First-principles data

Ge5Si9C2 (Pm), neutral Si-on-Ge antisite (next to 2 Ge and 2 Si), 32-atom cell; SCAN0 (remark: doubtful); calculated maximum bandgap in the neighbourhood of the Fermi energy 0.546 eV; calculated ε(lowest unoccupied) − ε(highest occupied) 0.546 eV
Cu1 Hf1 Ir1 Sc1 (F-43m); DFT (PBEsol); bulk modulus B0 160 GPa
B8 Cr1 Fe1 La2 (Amm2); TM (remark: doubtful: it includes the strain energy of another functional's geometry); heat of formation -0.48 eV atom⁻¹
Fe3 Rh1 Sb8 (P2/m); OFR2; mean density of states in a window of roughly ±0.4 eV centred on EF 0.559 states/eV per atom; spin polarization near the Fermi level -22.71 %; largest atomic spin magnetic moment 0.893 μB
Zr3AuC (Cmcm), neutral Zr vacancy (15-fold site), 30-atom cell; SG4; mean density of states in a window of roughly ±0.4 eV centred on EF 0.746 states/eV per atom
Cr1 Cu1 Ni14 (P4/mmm); DFT (PBEsol); mean density of states in a window of roughly ±0.4 eV centred on EF 1.534 states/eV per atom; spin polarization near the Fermi level -32.06 %; largest atomic spin magnetic moment 0.842 μB
ordered Hf0.2Zr0.8Se1.4Te0.6 (P3m1), Bi atom occupying a Zr lattice site (site 1 of 4), 8.33% Bi-doped; r2SCAN+D3(BJ)-ATM (remark: doubtful: the average over energy may be far from the value at the Fermi level itself, and can even change the other way); mean density of states in a window of roughly ±0.4 eV centred on EF 0.177 states/eV per atom
ordered Mg0.25Cd0.5Zn0.25O (C2/m), Cu atom occupying a Cd lattice site, 1/8 substitution; r2SCAN+D3(BJ)-ATM; total spin moment ms of the cell 1 μB; largest atomic spin magnetic moment 0.649 μB
LaZrPd6 (P4/mmm), neutral Zr vacancy, 32-atom cell, from the pure elements; DFT (PBEsol); formation energy E_f 5.13 eV
(010) ordered Cs0.5Rb0.5PbBi surface (Imm2), 7.0 Å slab; PET-OMAD-S (machine-learned potential); surface energy σ 0.17 J m-2
Mo2 S8 V1 W1 (P3m1), As atom occupying a S lattice site (site 4 of 8), 1/24 substitution; r2SCAN+D3(BJ)-ATM; mean density of states in a window of roughly ±0.4 eV centred on EF 0.161 states/eV per atom; spin polarization near the Fermi level 24.18 %; total spin moment ms of the cell 2.601 μB; largest atomic spin magnetic moment 0.841 μB
(010) As1 Ga2 In1 N2 surface (Imm2), 7.3 Å slab; vdW-DF-cx; mean density of states in a window of roughly ±0.2 eV centred on EF 0.231 states/eV per atom
Au3 Cu2 (R-3m), Pt atom occupying an Au lattice site (next to 9 Au and 3 Cu), 1/21 substitution; r2SCAN meta-GGA; a 2.855 angstrom; unit cell dimension c 32.60 angstrom; mean distance between the dopant and its 12 nearest neighbours 2.813 angstrom; relative change in mean atomic volume -0.496 %
Mg1 O4 V2 (I4_1/amd); HSE06 hybrid DFT; mean density of states in a window of roughly ±0.4 eV centred on EF 0.001 states/eV per atom; largest atomic spin magnetic moment 1.635 μB [expt.: ordered moment 0.7 μB (for V, neutron diffraction)]
Ca2Pd4SnGe3 (C222), Ga substituting for Ge (4-fold site), 1 in 9; mBEEF; mean density of states in a window of roughly ±0.4 eV centred on EF 0.441 states/eV per atom
Al1 Au1 (Pnma), Fe atom occupying an Au lattice site, 6.25% Fe-doped; AM05 (remark: doubtful); total spin moment ms of the cell 1.227 μB
ordered ScOCl0.5Br0.5, Te atom occupying a Br lattice site in a sheet, 1/4 substitution; r2SCAN meta-GGA (remark: doubtful); valence band maximum below the vacuum level 6.51 eV
In4Sn4Bi3Sb (P3m1); HSE06 hybrid DFT; calculated band gap 0.00 eV
(001) Ba2 Ga1 Se1 surface (Cmcm), 9.1 Å slab; TASK; mean density of states in a window of roughly ±0.2 eV centred on EF 0.178 states/eV per atom
B1 Ge1 P1 Si1 (P-4); PET-OMat-S (machine-learned potential); Debye characteristic temperature from elastic data 616.3 K
At6 Rb2 Te1 (I4/m); HSE06 hybrid DFT; calculated band gap 1.63 eV
ScIr2In (P4/mmm); HSE06 hybrid DFT; mean density of states in a window of roughly ±0.4 eV centred on EF 0.159 states/eV per atom
Zr6CrN7 (R-3m), neutral Cr-on-Zr antisite (site 3 of 3), 42-atom cell; r2SCAN meta-GGA; average outward relaxation of the first-neighbor shell around the defect -0.094 angstrom; maximum host-atom displacement 0.100 angstrom
S8 Sn2 Ta1 Zr1 (P2/m); HSE06+D3(BJ); mean density of states in a window of roughly ±0.4 eV centred on EF 0.165 states/eV per atom
(110) Cu4 Pd5 W1 surface (P4/mmm), 7.9 Å slab; HISS; mean density of states in a window of roughly ±0.2 eV centred on EF 0.346 states/eV per atom
CsInBr3 (R-3), neutral Cs vacancy, 30-atom cell, from the pure elements; HSE06 hybrid DFT (remark: doubtful: it includes the strain energy of another functional's geometry); formation energy E_f 3.95 eV
Mn1 Pd2 Pt1 (P4/mmm), neutral Pt on the Mn site, 32-atom supercell; DFT (PBEsol); mean density of states in a window of roughly ±0.4 eV centred on EF 1.052 states/eV per atom; spin polarization near the Fermi level 17.01 %; total spin moment ms of the cell 30.59 μB; largest atomic spin magnetic moment 3.888 μB
B2 Ir5 Mg2 Mn1 (P4/mbm), neutral Mn on the Mg site, 40-atom supercell; r2SCAN meta-GGA (remark: not the ground state); mean density of states in a window of roughly ±0.4 eV centred on EF 0.364 states/eV per atom; spin polarization near the Fermi level 30.95 %; total spin moment ms of the cell 17.39 μB; largest atomic spin magnetic moment 4.055 μB
Zr4C2TeSe (P-6m2), (11-20) surface, 5.2 Å film; r2SCAN meta-GGA; mean density of states in a window of roughly ±0.2 eV centred on EF 0.461 states/eV per atom
Al4 Co2 Sc3 (P-6), neutral Co on the Al site (11-fold site), 27-atom supercell; HSE06 hybrid DFT; mean density of states in a window of roughly ±0.4 eV centred on EF 0.449 states/eV per atom; spin polarization near the Fermi level -14.44 %; total spin moment ms of the cell 3.914 μB; largest atomic spin magnetic moment 1.744 μB
Br5 Cs2 Nb1 S1 (I4mm), neutral Br on the S site, 36-atom supercell; PBEsol+DMFT; largest long-lived d-shell local moment in the paramagnetic state 0.989 μB; largest instantaneous d-shell magnetic moment 1.694 μB
(100) ordered PbSe0.75Te0.25 surface (Imm2), 9.3 Å slab; HSE06 hybrid DFT; valence band maximum below the vacuum level 4.50 eV